Calculated properties

Formula; Space group; Case; Method; Remark; Result; lab value
gas-phase dissociative electron attachment e⁻ + BMe2(SMe) → BMe(SMe) + CH3⁻; -; -; CCSD(T)//ωB97X-D3(BJ); not checked against measurements; thermodynamic energy threshold E_thr at 0 K 4.25 eV; -
diamond-structure Ge (Fd-3m) in which B replaces 0.463% of the atoms (N_B = 2.0×10²⁰ cm⁻³); -; periodic array of neutral dopants, at the undoped r2SCAN lattice, no spin-orbit coupling, conduction band edge taken at L; TASK on r2SCAN geometries; the same calculation in HSE06 missed its lab check; "increase in the absorption threshold energy on adding the same number of holes to the undoped host in jellium 0.334 eV; optical mass of the pristine host at the same hole density with compensating jellium 0.239 m_0; unscreened plasmon energy of the undoped host at matched hole density in a homogeneous neutralizing background 1.08 eV"; -
wurtzite AlN co-doped with Ca (16.7% of cation sites) and V (8.33% of cation sites); -; stress-free, one quasi-random Al36Ca8V4N48 cell, single domain; r2SCAN+rVV10; -; "clamped-ion piezoelectric stress constant e33 -0.52 C/m²; ionic contribution to the piezoelectric coefficient e33 2.00 C/m²; clamped-ion elastic constant C33 397 GPa"; -
Li2MgTl; No. 225; -; r²SCAN; -; a 6.705 Å; a = 6.803 Å (diffraction)